Computed values

| Compound | Space group | System | experiment | Method | Remark | Result |
|---|---|---|---|---|---|---|
| BaCuSF | P4/nmm | - | band gap = 3.2 eV (P4/nmm, 298 K, bulk, undoped) | PBE0 | - | calculated electronic band gap 3.54 eV |
| NaMgF3 | Pnma | - | volume = 11.29 Å³/atom (diffraction) | r2SCAN+rVV10 | - | cell volume per atom 11.0 A^3/atom |
| magnesium tetraboride | Pnma, #62 | - | volume = 9.04 Å³/atom (diffraction) | DFT (LDA) | - | cell volume per atom 8.6 A^3/atom |
| LuCd4O(BO3)3 | Cm | - | - | DFT-PBE | - | lattice constant a 8.005 Å; unit cell dimension b 15.908 Å; unit cell dimension c 3.495 Å; angle between the a and c axes 99.99 degrees |
| hP12-WB2 | P63/mmc | - | bulk modulus = 349 GPa (powder, ultrasonic) | vdW-DF2 | - | bulk modulus B$_{0}$ 288 GPa |
| green phase BaTm$_{2}$CuO$_{5}$ | - | - | - | DFT-PBE | of the electrons alone, at long wavelengths | refractive index (RI) 2.53; birefringence Δn 0.542 |
| O1 S6 Sn2 Sr2 Zn1 | P$\bar{4}$2$_{1}$m, #113 | - | - | rev-vdW-DF2 | - | ΔH$_{f}$ -1.30 eV/atom |
| inverse spinel cupric ferrite | Imma, #74 | - | - | PBE+D3 | D3 may have made this false | lattice constant a 5.730 Å; unit cell dimension b 5.762 Å; unit cell dimension c 8.847 Å |
| B20 Eu9 Mg1 O41 S2 | P6$_{3}$/m, #176 | - | - | DFT (LDA) | - | net magnetic moment μ 0.78 μB per atom |
| NdVO4 | I41/amd | - | highest zone-centre phonon = 871.1 cm⁻¹ (Raman) | BEEF-vdW | without LO-TO splitting | highest optical phonon frequency at Γ 851 cm-1 |
| manganese germanium phosphide | I$\bar{4}$2d, #122 | - | - | RPBE | - | ΔH$_{f}$ -0.14 eV/atom |
| L12 ScPt3 | Pm-3m | - | formation enthalpy = -380 kJ/mol | DFT-HSE06 | - | ΔH$_{f}$ -1.19 eV/atom |
| GdRh2 | Fd-3m | - | a = 7.47 Å (MgCu2 type, Rh-rich sample) | PBE+D3 | - | lattice constant a 7.482 Å |
| β-plumbic oxide | P4$_{2}$/mnm, #136 | - | volume = 13.87 Å³/atom (diffraction) | DFT-PBE | - | cell volume per atom 14.9 A^3/atom |
| zinc-blende gallium monophosphide | F$\bar{4}$3m, #216 | - | zone-centre TO phonon = 367 cm⁻¹ (300 K) | BLYP | - | frequency of the q = 0 transverse optical mode 327 cm-1 |
| alpha-VIr | - | - | - | DFT-r2SCAN | - | V spin magnetic moment m$_{s}$ 0.31 μB |
| Cs2 Hg3 S4 | Ibam, #72 | - | - | r2SCANh | - | ΔH$_{f}$ -0.75 eV/atom |
| rhodium triantimonide | Im$\bar{3}$, #204 | - | - | DFT-HSE06 | - | calculated electronic band gap 0.19 eV |
| hemimorphite (Zn$_{4}$Si$_{2}$O$_{7}$(OH)$_{2}$·H$_{2}$O) | - | - | formation enthalpy = -3865 kJ/mol for Zn4Si2H4O10 (298.15 K, melt solution calorimetry) | r2SCAN+rVV10 | - | ΔH$_{f}$ -1.91 eV/atom |
| Ba4 Ga5 Li1 Se12 | P$\bar{4}$2$_{1}$c, #114 | after r2SCAN+rVV10 structural relaxation | - | DD-r2SCANH with spin-orbit coupling | - | calculated electronic band gap 3.35 eV |
| chalcopyrite CuInSe2 | I-42d | - | volume = 24.24 Å³/atom (diffraction) | optB88-vdW | - | cell volume per atom 25.4 A^3/atom |
| caesium antimony bromide | P$\bar{3}$m1, #164 | - | - | revPBE+D3 | - | ΔH$_{f}$ -1.22 eV/atom |
| HfPtSn | F-43m | - | volume = 20.94 Å³/atom (diffraction) | BEEF-vdW | - | cell volume per atom 21.9 A^3/atom |
| Lu5Si3 | P63/mcm | - | - | optB86b-vdW | - | ΔH$_{f}$ -0.72 eV/atom |
| barium manganese arsenide | I4/mmm, #139 | - | ordered moment = 3.9 μB (ThCr2Si2 type, for Mn) | HSE06+D3 | - | Mn spin magnetic moment m$_{s}$ 4.17 μB |
| Au3 Ho1 | Pmmn, #59 | - | a = 4.966, b = 6.06, c = 5.086 Å (diffraction, on the paper's own axes) | B3LYP | - | lattice constant a 5.109 Å; unit cell dimension b 6.357 Å; unit cell dimension c 5.133 Å |
| Ce1 In3 | Pm$\bar{3}$m, #221 | - | ordered moment = 0.5 μB (cubic AuCu3 type, for Ce, neutron diffraction) | r2SCAN+D4 | - | Ce spin magnetic moment m$_{s}$ 0.95 μB |
| Cl5 Pb2 Rb1 | P2$_{1}$/c, #14 | - | band gap = 4.83 eV (monoclinic) | DFT-HSE06 | - | calculated electronic band gap 4.63 eV |
| red bronze KMo$_{3}$O$_{9}$ | C2/m, #12 | - | volume = 13.59 Å³/atom (diffraction) | r2SCANh | - | cell volume per atom 13.7 A^3/atom |
| Pb2Nb2O3(SeO3)4 | C2/c | on the r2SCAN structure | - | B3LYP | - | calculated smallest direct gap 4.28 eV |
| FeSi-type osmium monosilicide | P2$_{1}$3, #198 | based on the r2SCAN crystal structure | band gap = 0.34 eV (direct) | HISS | - | calculated smallest direct gap 1.49 eV |
| Eu1 Ge1 K1 S4 | P2$_{1}$, #4 | - | volume = 25.33 Å³/atom (167 K, diffraction) | DFT-HSE06 | - | cell volume per atom 26.7 A^3/atom |